Computed values

tetragonal ZrTiN2 (P4/mmm) by PBE -> cell volume per atom 11.0 A^3/atom
orthorhombic MoIn4 (Immm) by r2SCAN -> DOS near EF (about ±0.2 eV) 0.296 states/eV per atom, spin polarisation in the vicinity of the Fermi level -23.25 %, maximum spin magnetic moment on a single atom 1.626 Bohr magnetons
hexagonal CoCu (P-6m2) by PBE+SOC -> DOS near EF (about ±0.2 eV) 1.011 states/eV per atom, average band velocity magnitude at EF 2.903 10⁵ m/s, maximum spin magnetic moment on a single atom 1.611 Bohr magnetons
SrScCu10 (P6/mmm), +1.5% uniaxial strain along [0001] by PET-OMat-S (machine-learned potential) -> strain energy per atom 1.289 meV/atom, uniaxial stress σ (positive in tension) 1.864 GPa
tetragonal MgGeSi2P4 (I-4) by LDA (remark: doubtful: it includes the strain energy of another functional's geometry) -> E_f -0.15 eV/atom
trigonal CuSbPCl (P3m1) by r²SCANh -> calculated bandgap energy 1.08 eV
NiAs-type PtBi by optB88-vdW -> C33 181.5 GPa, C44 29.65 GPa, ν (Hill average) 0.370, longitudinal acoustic velocity (polycrystalline average) 3.154 km/s, polycrystalline shear wave velocity 1.435 km/s, ΘD (elastic) 165.8 K [observed: Debye temperature 158 K (from the low-temperature heat capacity, on a single crystal)]
monoclinic PdAuSn6Bi2 (P2), -1.2% (100) biaxial strain by LAK (remark: doubtful) -> DOS near EF (about ±0.2 eV) 0.348 states/eV per atom
FeCoNi (P3m1), +1% uniaxial strain along [0001] by PBEsol -> cell volume per atom 10.7 A^3/atom
monoclinic Bi4NO4I (C2/m) by LDA -> E_f -0.71 eV/atom
tetragonal Ca2ZnO2Cl2 (I4/mmm) by MACE-MPA-0 (machine-learned potential) (remark: without LO-TO splitting) -> ω_max(Γ) 552 cm^-1
hexagonal InGaS2 (P-6m2) by PET-OMat-S+D3(BJ) (machine-learned potential) -> arithmetic mean of the Voigt and Reuss shear moduli 19.00 GPa, E_Hill 47.81 GPa, C11 89.60 GPa, C12 28.98 GPa, C13 12.27 GPa, C33 39.73 GPa
tetragonal Ni9GaAl2 (P4/mmm), +3% uniaxial deformation along [100] by LDA -> c-axis lattice parameter 10.35 Å, crystal density 8.457 g cm⁻³, mean NN distance 2.437 Å, smallest first-neighbour distance of gallium 2.438 Å, longest Ga–X distance (X = first-shell neighbor) 2.492 Å, average lateral strain -1.135 %
tetragonal Pt2CuAl (P4/mmm), +1.2% uniaxial deformation along [001] by PBE -> DOS near EF (about ±0.2 eV) 0.198 states/eV per atom, average band velocity magnitude at EF 5.761 10⁵ m/s
InAlPSb (P3m1), on the lattice of InAlAsSb by MACE-MPA-0 (machine-learned potential) (remark: without LO-TO splitting) -> ω_max(Γ) 373 cm^-1
hexagonal ZrSiC2 (P6_3mc) by GW (G0W0@PBEsol) -> calculated bandgap energy 1.13 eV
monoclinic NiZn2Ta2O8 (C2/c) by r2SCAN -> magnetic moment per atom 0.15 μ_B/atom
rhombohedral La3Co2 (R-3) by r2SCAN -> E_f 0.06 eV/atom
tetragonal BaCaHf2O6 (P4/mmm) by mBJ -> electron effective mass m* 0.60 m0
calcite-type NiCO3, +2% uniaxial deformation along [11-20] by r2SCAN -> maximum spin magnetic moment on a single atom 1.685 Bohr magnetons, strain energy per atom 2.521 meV/atom, uniaxial stress σ (positive in tension) 4.720 GPa [observed: NiCO3 (R-3c): ordered moment 1.9 μB (for Ni, at 4.5 K, by neutron diffraction, on a powder)]
BaSrZrNbO6 (P4mm) by PBE -> cell volume per atom 14.3 A^3/atom
monoclinic Ge2Si5C5 (Cm), under an applied pressure of 1.5 GPa by GFN1-xTB (tight binding) -> DOS near EF (about ±0.4 eV) 0.152 states/eV per atom
orthorhombic CoNi4Si10 (Immm) by r2SCAN -> cell volume per atom 12.8 A^3/atom
SnO2, 2D sheet, uniaxially strained in-plane by +1%, normal to a shortest lattice vector by PBE -> strain energy per atom 0.951 meV/atom, in-plane uniaxial stress (+ tensile, − compressive) 1.187 N/m
orthorhombic Ge2ZrHfO6 (Pmm2) by PBEsol -> cell volume per atom 13.6 A^3/atom
rhombohedral PbGeO3 (R32) by PBE -> electron effective mass m* 0.58 m0
orthorhombic Ga2SeS (Pmn2_1) by PBE (remark: without LO-TO splitting) -> ω_max(Γ) 349 cm^-1 [observed: GaSe0.5S0.5 (alloy, layered hexagonal, P63/mmc): highest zone-centre phonon 340 cm⁻¹ (Raman spectroscopy)]
K2NaAlF6 (Fm-3m), +3% biaxial strain in the (110) plane, other dimensions held by HSE06@PBE -> calculated minimum direct energy gap 8.996 eV
tetragonal In2PAs (P-4m2) by PBE -> cell volume per atom 28.0 A^3/atom
κ-AlCo3C (Pm-3m) by MACE-MPA-0 (machine-learned potential) -> longitudinal acoustic velocity (polycrystalline average) 7.089 km/s, polycrystalline shear wave velocity 3.785 km/s, ΘD (elastic) 578.8 K
monoclinic TaSnS4 (P2/m) by r²SCAN+D3(BJ) -> mean Sn-site bond distance (CN = 6) 2.596 Å
FeB-type TiSi, -1% uniaxial deformation along [100] by PBE -> cell volume per atom 14.9 A^3/atom